Simulation summary

We ran PET-OMat-S (machine-learned potential) on Hg₂SeTe₅Zn₄ in P3m1 and found that its lowest Γ-point phonon frequency excluding acoustic modes (imaginary reported as negative) is 17.58 cm-1.
We ran DFT-HSE06 on Sc₃SnO₂ (scandium tin oxide) in P6₃/mmc and found that its average DOS within approximately ±0.4 eV of the Fermi level is 0.362 states/eV per atom, its G_Hill is 83.36 GPa, its Hill Young's modulus EH is 205.5 GPa, its single-crystal elastic constant C11 is 241.4 GPa, its single-crystal elastic constant C12 is 64.84 GPa and its single-crystal elastic constant C13 is 79.86 GPa.
When AuCs₂K₃O₂Te in P-4m2 is calculated with r2SCAN+D3(BJ)-ATM, the electron effective mass m* is 1.09 m₀.
We ran N12 on NaLaZr₂O₆ (sodium lanthanum zirconium oxide) in C2/c (remark: doubtful: it includes the strain energy of another functional's geometry) and found that its energy difference ΔE with respect to the R3 phase is 92.42 meV per atom.
When the Ir-Mn compound IrMn in P4/mmm (+3.6% shear strain between [110] and [001]) is calculated with BEEF-vdW, the average DOS within approximately ±0.4 eV of the Fermi level is 1.100 states/eV per atom, the largest on-site spin moment is 2.584 Bohr magnetons, the ΔE vs. the undeformed cell is 10.03 meV per atom and the shear stress is 6.625 GPa.
We ran rVV10 on F₄Xe in I4/m and found that its lowest Γ-point phonon frequency excluding acoustic modes (imaginary reported as negative) is 132.9 cm-1.
We ran DFT-HSE06 on BaC₂O₆Zn in R-3m and found that its calculated minimum direct band gap is 5.257 eV and its hole effective mass mh* harmonically averaged over directions is 1.745 m₀.
We ran GFN1-xTB (tight binding) on NbSe₂ (niobium selenide) in Pa-3 and found that its bulk modulus is 66 GPa. Experiment gives NbSe2 (P63/mmc) a bulk modulus of 41 GPa.
We ran DFT-HSE06 on B₅GaN₄P₂ in P-6m2 and found that its calculated band gap is 1.4 eV.
We ran AM05 on the Ir-Co compound IrCo₈ in I4/mmm (remark: doubtful: it includes the strain energy of another functional's geometry) and found that its formation energy is 0.0 eV/atom.
When B₂CaS₄ in I4/m is calculated with DFT-HSE06, the electron effective mass m* is 0.51 m₀.
We ran r2SCAN+D3(BJ) on Pt₃Se₇TeTi in Cm (+1.6% biaxial strain in the (001) plane) and found that its average DOS within approximately ±0.4 eV of the Fermi level is 0.171 states/eV per atom, its ΔE vs. the undeformed cell is 2.484 meV per atom and its average in-plane normal stress (+ tensile, − compressive) is 1.171 GPa.
We ran rev-vdW-DF2 on Ga₃In₃S₂Te₄ in Cm and found that its electron effective mass m* is 0.26 m₀.
We ran LAK on AlBiGaN in P3m1 (remark: doubtful) and found that its average Fermi velocity is 8.886 10⁵ m/s.
When C₁₄H₂₄N₂NiO₁₅P₄ in C2/c (-2% biaxial strain in the (001) plane) is calculated with N12-SX, the largest on-site spin moment is 1.703 Bohr magnetons.
When PdPt₃Se₈ (palladium platinum selenide) in R-3 (+2.4% biaxial strain in the (0001) plane, other dimensions held) is calculated with optB88-vdW, the average DOS within approximately ±0.4 eV of the Fermi level is 0.654 states/eV per atom.
We ran DFT-HSE06 on 27H-SiC in P3m1 (-0.5% uniaxial strain along [11-20]) and found that its calculated band gap is 2.8 eV. When unstrained SiC (phase not stated) is measured, the band gap is 3.26 eV.
We ran DFT-PBEsol on CuNpOP in P4/nmm (+2.4% uniaxial strain along [001], other dimensions held) and found that its average nearest-neighbor distance is 2.319 angstrom, its shortest O nearest-neighbour distance is 2.277 angstrom and its distance from O to its farthest first-shell neighbor is 2.277 angstrom.
We ran DFT-HSE06 on Mg6Si2NF in Fm-3m (remark: doubtful: it includes the strain energy of another functional's geometry) and found that its formation energy is -0.7 eV/atom.
We ran vdW-DF3-opt1 on Pb2Cd3SnTe6 in P3m1 (remark: doubtful: it includes the strain energy of another functional's geometry) and found that its formation energy is -0.3 eV/atom.
When MgO₆Sb₂ in P-31m is calculated with DFT-PBEsol, the electron effective mass m* is 0.29 m₀.
When Ag3PSe4 in Pmn21 (-0.8% biaxial strain in the (100) plane) is calculated with DFT-HSE06 (remark: doubtful: this method may have relaxed the cell to another structure than the given one), the calculated band gap is 1.4 eV.
When K₂FeF₅ (potassium iron fluoride) in P4/mmm is calculated with DFT-HSE06, the largest on-site spin moment is 4.309 Bohr magnetons. Experimentally, K2FeF5 (Pna21) has an ordered moment of 3 μB (for Fe, neutron diffraction).
We ran HSE12 on the Ba-Y-Pt compound BaYPt₄ in F-43m and found that its average DOS within approximately ±0.2 eV of the Fermi level is 0.436 states/eV per atom.
When CaAg₆Ge₂ (calcium silver germanide) in P4/mmm is calculated with r2SCAN+SOC, the average DOS within approximately ±0.2 eV of the Fermi level is 0.248 states/eV per atom.
When the Cu-Sn compound Cu₃Sn in P6₃/mmc is calculated with SG4, the formation energy is -0.1 eV/atom. Experimentally, Cu3Sn (ε) has a formation enthalpy of -33 kJ/mol (298 K).
We ran DFT-HSE06 on stannite CdCu₂GeSe₄ and found that its calculated band gap is 0.9 eV. Experimentally, CdCu2GeSe4 (I-42m) has a band gap of 1.2 eV (tetragonal stannite, single crystal, 300 K, optical absorption).
When K₂SrCdSb₂ (potassium strontium cadmium antimonide) in P-4m2 is calculated with DFT-PBEsol (remark: doubtful), the hole effective mass mh* harmonically averaged over directions is 0.322 m₀.
We ran DFT-HSE06 on Mg₂CdZnS₄ (magnesium cadmium zinc sulfide) in P3m1 and found that its V/N is 23 Å^3/atom.
We ran DFT-PBEsol on the Fe-Co-Zn compound FeCo₉Zn₂ in P4/mmm and found that its average DOS within approximately ±0.4 eV of the Fermi level is 1.317 states/eV per atom, its spin polarisation near the Fermi level is -61.44 % and its largest on-site spin moment is 2.324 Bohr magnetons.
When GeHgK₂Se₄ in I-42m is calculated with DFT (LDA), the electron effective mass m* is 0.37 m₀.
When TaGe₂ (tantalum germanide) in Pnma (+1% uniaxial strain along [100]) is calculated with PET-OMAD-S (machine-learned potential), the V/N is 17 Å^3/atom. In the lab, unstrained TaGe2 (P6222) shows a volume of 15.79 Å³/atom (diffraction).